Calculated properties

crystal & space group & case & functional & remark & result & measured \\
\hline
PtPdNi2 & - & (11-20) film, about 8 Å thick & BEEF-vdW & - & workfunction 5.03 eV & - \\
(100) orthorhombic InRhO3 surface & Pnma, orthorhombic & 10.8 Å film & DFT-HSE06 & - & theoretical band-gap energy 1.82 eV & - \\
tetragonal SrPt2Cd4 & P4_2/mnm, tetragonal & Sr_{Pt}^{×}, 28-atom cell, from the pure elements & DFT-r2SCAN & - & E_f 2.46 eV & - \\
AuGaTe3 & P-1 & (010) surface, 12.8 Å film & DFT-HSE06 & - & ionization energy 4.85 eV & - \\
rhombohedral Bi2Te3 (bismuth telluride) & R3m, rhombohedral & two-dimensional structure, 3 layers & r2SCAN+D4 & doubtful & ionization energy 5.27 eV & Bi2Te3 (R-3m): ionisation energy 5.3 eV (photoemission threshold) \\
tetragonal Si7C & I-42m, tetragonal & V_{Si}^{×} (site 1 of 3), 32-atom cell & GFN1-xTB (tight binding) & - & theoretical energy gap between occupied and unoccupied states 0.000 eV & - \\
trigonal RuAgCu2 & P3m1, trigonal & - & DFT-HSE06 & doubtful & magnetic moment per atom 0.35 μ_B/atom & - \\
orthorhombic Cs2CdPb & Cmcm, orthorhombic & - & PET-OMat-S (machine-learned potential) & - & volume 50.5 Å^3/atom & - \\
orthorhombic PdNi2P & Cmcm, orthorhombic & - & r2SCAN+rVV10 & - & formation enthalpy -0.50 eV per atom & - \\
monoclinic Sr2AuIn3 & Cm, monoclinic & - & DFT-PBEsol & - & electronic density of states near the Fermi level (within about 0.4 eV) 0.473 states/eV per atom & - \\
monoclinic Ga3Al2As3PSb & C2, monoclinic & - & DFT-PBEsol & - & hole effective mass (harmonic mean over directions) 0.149 m_e; mixing energy relative to Ga3Al2P4Sb and Ga3Al2As4Sb in the Imm2 structure 3.351 meV atom⁻¹ & - \\
BaV2P4O14 & P-1 & Sn substituting for V, 1 in 4 & BLYP & doubtful: it includes the strain energy of another functional's geometry & substitutional energy 4.27 eV & - \\
VMo2TaS8 & Pmm2 & neutral S vacancy (next to 2 Mo and 1 V), 24-atom cell, from the pure elements & r2SCAN+D3(BJ) & - & E_f 3.07 eV & - \\
orthorhombic InGa3N2As2 & Cmm2, orthorhombic & V_{Ga}^{×} (site 1 of 2), 32-atom cell & DFT-HSE06 & - & electronic density of states near the Fermi level (within about 0.4 eV) 0.084 states/eV per atom & - \\
D019 Ni3In & - & Pd_{Ni}, 1 in 18 & MS1 & doubtful & total spin moment m_s of the cell 7.783 μB & - \\
(11-20) trigonal HgZnSeTe surface & P3m1, trigonal & 6.4 Å film & DFT-HSE06 & - & theoretical lowest direct bandgap 2.117 eV & - \\
tetragonal SrTiO3 & I4/mcm & F substituting for O (6-fold site), 4.17% F & PBEsol+U & doubtful: the moment doesn't fit the electron count, so bands are partly filled on this k-mesh & theoretical largest energy gap near the Fermi level 2.201 eV; theoretical energy gap between occupied and unoccupied states 0.000 eV & undoped SrTiO3 (I4/mcm): band gap 3.2 eV (single crystal, 4.2 K, spectroscopic ellipsometry) \\
rhombohedral ZrTeHI & R3m, rhombohedral & two-dimensional structure, 2 layers & HISS & doubtful & EA 2.46 eV & - \\
hexagonal Mg5ZnGa2 & P6_3/mmc, hexagonal & Cu_{Zn}, 1 in 6 & DFT-r2SCAN & - & lattice parameter along the a axis 4.605 angstrom; c-axis length 17.53 angstrom; mean dopant-site bond length (CN = 5) 2.530 angstrom; per-atom volume change ΔV/V_0 -0.627 % & - \\
Hf3ZrN4 & P-6m2 & C substituting for N (next to 6 Hf), 1 in 16 & DFT-PBEsol & - & substitutional energy 2.12 eV & - \\
MnAu2Ga & Fm-3m & neutral Mn-on-Au antisite, 32-atom cell & DFT-r2SCAN & - & electronic density of states near the Fermi level (within about 0.4 eV) 0.356 states/eV per atom; spin polarization ratio near the Fermi energy -24.22 %; total spin moment m_s of the cell 38.04 μB; maximum site-projected spin moment 4.262 μB & - \\
(11-20) hexagonal Nb4GaC2P surface & P-6m2, hexagonal & 8.0 Å film & DFT-PBEsol & - & workfunction 3.80 eV & - \\
monoclinic ZrNbO4 & C2/m, monoclinic & Zr_{Nb}^{×}, 36-atom cell, from the pure elements & DFT-PBEsol & - & E_f -2.41 eV & - \\
monoclinic SnWMoSe5S & Cm, monoclinic & - & SOGGA & doubtful: it includes the strain energy of another functional's geometry & formation enthalpy -0.41 eV per atom & - \\